DFT results

With HSE06 hybrid DFT, we obtain for a (010)-oriented surface of SrCaLaBiO6 (Pc) (O termination above O and SrO, from the bulk band edges) an ionization potential of 6.97 eV.

Calculations on Al on Ge's site in Sr7GeN6 (Pbcn) with r²SCAN with HSE06 band edges yield a zero-phonon line for electron capture in charge state 0 of 1.55 eV, a reorganization energy for electron capture by the q = 0 defect of 0.57 eV, an average phonon energy for electron capture in charge state 0 of 48 meV, a lower limit of the Huang-Rhys parameter for electron capture at q = 0 of 12.0, a classical nonradiative multiphonon (NMP) barrier for electron capture in charge state 0 of 0.42 eV and an emission peak energy for radiative electron capture in charge state 0 of 0.98 eV.

Calculations on a (010)-oriented surface of 6H-SrIrO3 (a half-occupied layer of SrIrO termination above 2 O) with r2SCAN meta-GGA yield a vacuum work function of 3.87 eV. In experiments on SrIrO3 (orthorhombic perovskite, Pnma), the work function is 5.3 eV (film, XPS secondary electron cut-off).

With RPA+ on HSE06's orbitals, we obtain for He_i diffusion in zinc-blende ZnS (q=0) (remark: this method missed its lab check) an activation energy for 3D migration of 0.72 eV.

With r²SCAN+rVV10, we obtain for Rb3Sb2I6Br3 (P-3m1) a convex hull distance ΔE_hull of 23 meV per atom, an E_coh per atom of 2.58 eV atom⁻¹, a mass density of 4.30 g/cm3 and a heat of formation with spin-orbit effects included of -1.046 eV atom⁻¹.

Calculations on F incorporated on the Se sublattice (FSe) in BiRuSe (P2_1/c) with r²SCAN with HSE06 band edges yield an ε(-/+) − E_v of 0.69 eV and an E_c − ε(-/+) of 0.26 eV.

Calculations on a (100)-oriented surface of Co5Al4Si (P4/mmm) (5 Co termination above Al4Si and, on the other side, Al4Si termination above 5 Co) with r2SCAN meta-GGA yield a mean specific surface energy of 2.71 J m-2 and a mean direction-averaged surface stress (tensile positive) of 2.5 N/m.

With r²SCAN with HSE06 band edges, we obtain for an Al interstitial (Al_i) in Al3BC3 (P6_3cm) an unpaired-electron count n_unp at a net charge of +3 of 0.00, an unpaired-electron count n_unp at a net charge of +1 of 0.00, an unpaired-electron count n_unp at a net charge of 0 of 1, an unpaired-electron count n_unp at a net charge of -1 of 0.00 and an unpaired-electron count n_unp at a net charge of -2 of 1.